crystal	symmetry	case	lab value	method	volume per atom [Å³ per atom]
BaZnNiGa	R3m	-	-	GAM	25
Cs<sub>2</sub>Ag<sub>2</sub>TiSe<sub>4</sub>	C222	-	-	r2SCAN+rVV10	30
Pb4HgSSe4	R3m	-	-	DFT-PBEsol	35
2H-ScCuO<sub>2</sub>	P6<sub>3</sub>/mmc	-3% strain applied along the [1-100] axis	unstrained ScCuO2 (P63/mmc): volume 12.74 Å³/atom (290 K, diffraction)	DFT-PBEsol	12
Pb<sub>2</sub>SnSTe<sub>2</sub>	P3m1	biaxially strained by +1.6% in the (0001) plane	-	DFT-PBEsol	30
In<sub>3</sub>AlN<sub>3</sub>Sb	Cm	-	-	MS-B86bl	18
MgCdZn3Se5	R3m	-	-	SevenNet-0 (machine-learned potential)	26
B2 FeSi	-	biaxially strained by +1% in the (001) plane	-	DFT-r2SCAN	10